{"formula": "trigonal PbMn2F6", "sg": "#162", "case": "spin-unpolarized", "xc": "DFT-PBEsol", "calculated E_g [eV]": 0.00}
{"formula": "tetragonal SnGe3", "sg": "#115", "xc": "GFN1-xTB (tight binding)", "remark": "without LO-TO splitting", "highest-frequency Γ mode without LO–TO splitting [1/cm]": 232}
{"formula": "tetragonal MnFe8Co3Pd4", "sg": "#99", "xc": "DFT-PBEsol", "net magnetic moment μ [μB per atom]": 1.73}
{"formula": "trigonal Cr2Ga2Se5", "sg": "#164", "xc": "DFT-HSE06", "N(E) within ~0.2 eV of E_F [states/eV per atom]": 0.296, "largest atomic spin magnetic moment [Bohr magnetons]": 3.811}
{"formula": "Ga3AlPBi3", "sg": "Pmm2", "xc": "DFT-r2SCAN", "formation energy from the elements [eV atom⁻¹]": -0.09}
{"formula": "orthorhombic Ta3ReS6Se2", "sg": "#44", "case": "(010) biaxial strain, ε = -1.5%", "xc": "HISS", "calculated E_g [eV]": 0.00}
{"formula": "H4CdO2F2", "sg": "C2/m", "case": "on the lattice of H4NiO2F2", "xc": "HSE06+BSE", "binding energy E_bind of the lowest momentum-direct exciton [eV]": 0.976, "energy of the first bright exciton [eV]": 5.057, "n_BSE(589 nm)": 1.617}
{"formula": "rhombohedral In2Ga2S3Se", "sg": "#160", "xc": "MS0", "remark": "doubtful: it includes the strain energy of another functional's geometry", "formation energy from the elements [eV atom⁻¹]": -0.57}
{"formula": "MnAl", "sg": "Pm-3m", "case": "spins tetrahedral", "xc": "DFT-HSE06", "largest atomic spin magnetic moment [Bohr magnetons]": 3.393, "measured": "MnAl (τ, P4/mmm): ordered moment 1.94 μB (for Mn)"}
{"formula": "orthorhombic La4Au3Li", "sg": "#25", "xc": "SevenNet-0 (machine-learned potential)", "lowest zone-center optical phonon frequency (negative if imaginary) [1/cm]": 20.09}
{"formula": "tetragonal Co2NiAl3", "sg": "#123", "xc": "PET-OMat-S (machine-learned potential)", "formation energy from the elements [eV atom⁻¹]": -0.61}
{"formula": "rhombohedral Mg4ZnSe5", "sg": "#160", "xc": "DFT-PBEsol", "formation energy from the elements [eV atom⁻¹]": -1.09}
{"formula": "monoclinic CsRb3Pb2Sn2", "sg": "#6", "xc": "HSE12s", "calculated E_g [eV]": 0.00}
{"formula": "trigonal InGa2Sb3As6", "sg": "#156", "xc": "LAK", "N(E) within ~0.4 eV of E_F [states/eV per atom]": 0.297}
{"formula": "tetragonal Fe4CoGa5", "sg": "#123", "xc": "rSCAN", "N(E) within ~0.2 eV of E_F [states/eV per atom]": 0.872, "degree of spin polarisation around E_F [%]": -54.90, "largest atomic spin magnetic moment [Bohr magnetons]": 2.127}
{"formula": "trigonal SrOsFeSe6", "sg": "#162", "xc": "mBEEF", "remark": "not the ground state; doubtful: the cells may differ in a second way, such as a distortion that only some of them made, so their differences needn't come from the stated change", "largest atomic spin magnetic moment [Bohr magnetons]": 2.401}
{"formula": "orthorhombic TaIrSi", "sg": "#62", "xc": "DFT-HSE06", "average volume per atom [Å^3/atom]": 14.6, "measured": "volume 14.64 Å³/atom (diffraction)"}
{"formula": "tetragonal SiGe7", "sg": "#115", "xc": "DFT-r2SCAN", "calculated E_g [eV]": 0.48}
{"formula": "Ge2H4O2SSe", "sg": "Pc", "xc": "DFT-HSE06", "calculated E_g [eV]": 3.24}
{"formula": "CaMg3Hf4Co6", "sg": "Pm", "xc": "DFT-r2SCAN", "formation energy from the elements [eV atom⁻¹]": 0.13}
{"formula": "tetragonal Sc4In3N7", "sg": "#139", "case": "I4/mmm chemical order, 38% hetero-pairs", "xc": "DFT-PBEsol", "configurational energy (I4mm ordering taken as zero) [meV per atom]": -3.072}
{"formula": "orthorhombic BaSmGe2", "sg": "#63", "xc": "DFT-r2SCAN", "average volume per atom [Å^3/atom]": 29.8}
{"formula": "rhombohedral CoSc2O", "sg": "#166", "case": "-1% axial strain in the [0001] direction", "xc": "DFT-r2SCAN", "N(E) within ~0.2 eV of E_F [states/eV per atom]": 0.689, "average band velocity magnitude at E_F [10⁵ m/s]": 3.024, "strain energy per atom [meV per atom]": 0.764, "σ (uniaxial, tension positive) [GPa]": -2.133}
{"formula": "tetragonal Ag2PbSiO4", "sg": "#82", "case": "at 4 gigapascals", "xc": "DFT-HSE06", "average volume per atom [Å^3/atom]": 14.0}
{"formula": "C7H6P2", "sg": "P21", "xc": "MS0", "calculated E_g [eV]": 2.50}
{"formula": "Cs3LiPd2H4", "sg": "Amm2", "xc": "DFT-PBEsol", "electron effective mass m* [m_0]": 0.33}
{"formula": "tetragonal Cd4S2SeTe", "sg": "#115", "xc": "PET-MAD-S 1.6+D3(BJ) (machine-learned potential)", "average volume per atom [Å^3/atom]": 28.0}
{"formula": "Fe7Pt", "sg": "I4/mmm", "xc": "vdW-DF2", "N(E) within ~0.2 eV of E_F [states/eV per atom]": 0.692, "degree of spin polarisation around E_F [%]": -35.61, "largest atomic spin magnetic moment [Bohr magnetons]": 2.685}
{"formula": "CuPbF6", "sg": "P-3", "xc": "DFT-PBEsol", "remark": "doubtful", "formation energy from the elements [eV atom⁻¹]": -1.73}
{"formula": "tetragonal V4TaIr5", "sg": "#123", "xc": "MACE-MPA-0 (machine-learned potential)", "formation energy from the elements [eV atom⁻¹]": -0.51}
{"formula": "monoclinic PdNb2O6", "sg": "#12", "case": "in the CuNb2O6 lattice", "xc": "PBE0", "remark": "doubtful: a missing or small moment may come from starting with too little spin, or none", "calculated smallest direct gap [eV]": 2.805}
{"formula": "tetragonal TiV5Cr2", "sg": "#139", "xc": "SevenNet-l3i5 (machine-learned potential)", "bulk modulus B_0 [GPa]": 193}